Calculated properties

Experimentally, undoped MgGeO3 (Pbca) has an optical gap of 5.68 eV (polycrystal, 295 K, diffuse reflectance). Calculations on a neutral oxygen vacancy (site 3 of 6) in magnesium metagermanate (P1, no. 1) (supercell of 30 atoms) with HSE06@PBE yield a theoretical widest gap near the Fermi level of 2.506 eV and a theoretical gap between filled and empty levels of 2.506 eV.

Calculations on the (0 1 0) facet of tin silicide (SnSi5) (Imm2, no. 44) (H-capped slab of thickness 17.8 Å) with HSE06@PBE yield an electron affinity of 3.46 eV.

Calculations on an ultrathin sheet of HfSeTe (P-3m1, no. 164) (4L) with DFT (LDA) yield a density of states within about 0.2 eV of the Fermi level of 0.233 states/eV per atom.

Calculations on a substitutional phosphorus impurity at the germanium site (site 2 of 2) in SnSi4C3Ge2 (Cm, no. 8) (substitution level 1/6) with AM05 (remark: doubtful: it includes the strain energy of another functional's geometry) yield a substitution energy of -0.80 eV.

Calculations on Cd4TeS3 (P-43m, no. 215) with Stillinger-Weber (force field) yield a bulk modulus of 56 GPa.

Experiment gives WTe2 (Pmn21) a work function of 4.9 eV ((001) face, laser ARPES). Calculations on a sheet of WTe2 (Pmn21) (1 layer) with optB86b-vdW yield a work function of 4.54 eV.

Measurements on SrSi2 (I41/amd) find a volume of 22.63 Å³/atom (diffraction). Calculations on beta-SrSi2 (I41/amd) with DFT-PBEsol yield a volume of 22.2 Å³/atom.

Calculations on a neutral Te vacancy (site 3 of 4) in W3MoS4Te4 (P3m1) (36-atom cell) with rev-vdW-DF2 yield a mean outward shift of the defect site's first shell of neighbours of -0.093 Å and a largest shift of a host atom of 0.106 Å.